Crystal & Space group & Case & Functional & Remark & Result & experiment \\
\hline
In$_{2}$Li$_{2}$S$_{6}$Si & Cc, no. 9 & - & BLYP & - & calculated smallest direct band-gap energy E$_{g}$,dir 1.94 eV & band gap = 3.61 eV \\
Ba$_{3}$Dy$_{2}$P$_{4}$S$_{16}$ & Pbcn, no. 60 & based on the r2SCAN crystal structure & r2SCAN with independent particles and HSE06's gap, where absorption reaches 1 per μm & 4f levels left out & calculated optical bandgap (E$_{g}$^opt) 3.58 eV & - \\
Cu2ZnSiS4 & Pmn21 & - & BEEF-vdW & - & length of lattice vector a 7.416 Å; cell length b 6.520 Å; length of lattice vector c 6.208 Å & a = 7.437, b = 6.4, c = 6.139 Å (296 K, diffraction, on the paper's own axes) \\
LuFe2O4 & R-3m & - & LAK & - & local spin moment on Fe 3.63 μB & - \\
NaCl-type tin telluride & - & - & HSEsol & negative for an imaginary frequency, so the structure is unstable in this method & ω$_{TO}$(Γ) -41.7 cm⁻¹ & zone-centre TO phonon = 3.2 meV (rock salt, 4 K) \\
Cs$_{2}$PdSe$_{8}$ & I4$_{1}$/acd, no. 142 & geometry from r2SCAN plus rVV10 nonlocal correlation & mBJ & - & calculated smallest direct band-gap energy E$_{g}$,dir 1.67 eV & - \\
Li2GeO3 & Cmc21 & - & r2SCAN+D4 & - & c$_{33}$ 143 GPa; c$_{44}$ 56.4 GPa; c$_{66}$ 38.1 GPa & - \\
bertrandite Be$_{4}$H$_{2}$O$_{9}$Si$_{2}$ & - & - & LAK & - & ΔH$_{f}$ -2.7 eV atom⁻¹ & - \\
β-triniobium octabromide & - & - & r2SCANh & in its own antiferromagnetic order & net magnetic moment μ 0.0 μ_B/atom & - \\
CsGeSe$_{4}$Sm & P2$_{1}$2$_{1}$2$_{1}$, no. 19 & - & r2SCAN0 & - & length of lattice vector a 6.794 Å; cell length b 7.118 Å; length of lattice vector c 18.519 Å & a = 6.707, b = 7.067, c = 18.334 Å (298 K, diffraction, on the paper's own axes) \\
BFe$_{14}$Y$_{2}$ & P4$_{2}$/mnm, no. 136 & - & HSEsol & - & ΔH$_{f}$ -0.1 eV atom⁻¹ & - \\
Ag$_{2}$Gd & I4/mmm, no. 139 & - & r2SCAN meta-GGA & - & ΔH$_{f}$ -0.2 eV atom⁻¹ & - \\